Calculated properties

At the MACE-MPA-0 (machine-learned potential) level, Ba2SmCu3O7 (space group Pmmm) (-1.2% biaxial strain in the (001) plane) shows an average volume per atom of 14 Å^3/atom. Experiment gives unstrained Ba2SmCu3O7 (Pmmm) a volume of 13.57 Å³/atom (diffraction). At the GGA-PBEsol level, As3 Ga1 In3 P1 (space group Pmm2) shows an average volume per atom of 26 Å^3/atom. At the GGA-PBEsol level, Co1 Mg1 O2 (space group Pmc21) (ε_biax = -2.25% in the (001) plane) shows an average volume per atom of 11 Å^3/atom. According to GGA-PBE, zirconium orthosilicate (space group F-43m) has a ΔHf of -3.0 eV/atom. As measured, ZrSiO4 (phase not stated) has a formation enthalpy of -2033.4 kJ/mol, or -3.5125 eV/atom (298 K). At the PET-OMat-S (machine-learned potential) level, Co1 Fe1 Ni2 (space group Cmmm) shows an average volume per atom of 11 Å^3/atom. According to HSE06@PBE, a sheet of WSeS (+2.25% uniaxial strain along a shortest lattice vector) has a calculated band gap Eg of 2.0 eV. According to HSE06@PBE, Au1 Br2 Na1 (space group R-3m) has a calculated minimum direct band gap of 2.005 eV. At the WC level, gallium(III) antimonide (space group P6/mmm) shows a calculated band gap Eg of 0.0 eV. Experiment gives GaSb (phase not stated) a band gap of 0.7 eV (direct, Γ15v-Γ1c transition). According to GGA-PBE, Al2 Lu1 O6 Y1 (space group R32) has a harmonic mean of the directional hole effective masses of 0.896 m_0. At the GW (G₀W₀@PBE) level, CsCl-type caesium bromide shows a calculated band gap Eg of 6.7 eV. In the lab, it shows a band gap of 7.3 eV (CsCl type, mostly low-temperature values). At the GGA-PBEsol level, RhCoAs (space group Pnma) shows a D(E) averaged from about 0.4 eV below to about 0.4 eV above EF of 0.859 states/eV per atom, a spin polarization ratio near the Fermi energy of -21.44 % and a largest atomic spin magnetic moment of 0.358 Bohr magnetons. At the GGA-PBEsol level, Ge3Si3N8 (space group Pm) (-1.5% uniaxial strain along [100]) shows a largest N–ligand distance in the first coordination shell of 1.852 Å and a mean strain normal to the load axis of 0.429 %. At the MACE-MPA-0 (machine-learned potential) level, Al8 Cu6 Ir1 Ru1 (space group Cmmm) (uniaxial strain ∥ [100]: +0.5%) shows an elastic strain energy of 0.093 meV/atom and a σ_uniaxial (tensile > 0) of 0.449 GPa. According to r²SCAN, LaPrCl6 (space group P-6) (+1.6% biaxial strain in the (0001) plane) has a total magnetic moment per atom of 0.2 μB/atom. According to GGA-PBEsol, ordered Cd0.5Hg0.5Te (space group P3m1) (ε_biax = +1% in the (0001) plane) has a frequency of the lowest Γ-point optical mode (negative values denote imaginary frequencies) of 20.76 cm⁻¹. According to GGA-PBE, Ni4Hg3Sn3 (space group P2/m) (+0.75% biaxial strain in the (001) plane) has an average volume per atom of 19 Å^3/atom. According to LDA, B2 LaZn has an average volume per atom of 25 Å^3/atom. In the lab, it shows a volume of 26.37 Å³/atom (diffraction). According to PET-OMat-S (machine-learned potential), W2PtNi (space group Pmmm) (+1.5% biaxial strain in the (001) plane) (remark: without LO-TO splitting) has a highest Γ-point phonon frequency of 221 cm⁻¹. At the BLYP level, CuNi3 (space group I4/mmm) (at 6 GPa) shows a total magnetic moment per atom of 0.4 μB/atom. According to r²SCAN, Sn2SSe (space group R-3m) (remark: doubtful: it includes the strain energy of another functional's geometry) has a ΔHf of -0.4 eV/atom. At the PET-OMat-S (machine-learned potential) level, Heusler ScCu2In (space group Fm-3m) shows a bulk modulus B0 of 96 GPa. According to r²SCAN, Al2 As3 Ga1 (space group P3m1) has a length of lattice vector a of 4.013 Å, a lattice parameter c of 19.64 Å, a volumetric mass density of 4.224 g/cm^3, a mean distance to the closest neighbouring atom of 2.455 Å, a shortest Ga nearest-neighbour distance of 2.456 Å and a largest Ga–ligand distance in the first coordination shell of 2.460 Å. According to PBE+U, SrCrAlO4 (space group C2) has a total magnetic moment per atom of 0.4 μB/atom. At the revPBE+D3 level, MgZnO2 (space group R3m) (+2.4% biaxial strain in the (0001) plane, other dimensions held) shows an elastic strain energy of 11.60 meV/atom and a half-trace of the in-plane stress tensor (compression negative) of 5.881 GPa. At the PBE+U level, Pb4Cr2O7 (space group Cmce) shows an average volume per atom of 16 Å^3/atom. According to PBE+D3(BJ), ordered W0.5Mo0.5O2 (space group P-6m2) has a harmonic mean of the directional hole effective masses of 0.494 m_0, a GH of 58.79 GPa, an aggregate Young's modulus Y (VRH) of 149.0 GPa, an elastic stiffness c11 of 501.8 GPa and an elastic stiffness c12 of 173.4 GPa. At the GGA-PBEsol level, hexagonal lanthanum(III) oxide shows an average volume per atom of 16 Å^3/atom. When La2O3 (Ia-3) is measured, the volume is 18.62 Å³/atom (diffraction). According to GGA-PBEsol, Co1 Lu1 Rh1 (space group Imma) has a ΔHf of -0.5 eV/atom. According to r²SCAN, Co2 Fe1 O4 (space group Imma) has a calculated gap between occupied and unoccupied bands at the sampled k-points (may overestimate the band gap, reported as 0 below 0.1 eV) of 0.26 eV. According to r²SCAN, Rb2Y2S3O (space group Pm) has a calculated minimum direct band gap of 2.675 eV. According to SevenNet-l3i5 (machine-learned potential), ordered AgCl0.5Br0.5 (space group P3m1) (remark: without LO-TO splitting) has a highest Γ-point phonon frequency of 166 cm⁻¹. At the GGA-PBE level, Sb3AlPAs3 (space group Pm) (remark: without LO-TO splitting) shows a highest Γ-point phonon frequency of 331 cm⁻¹.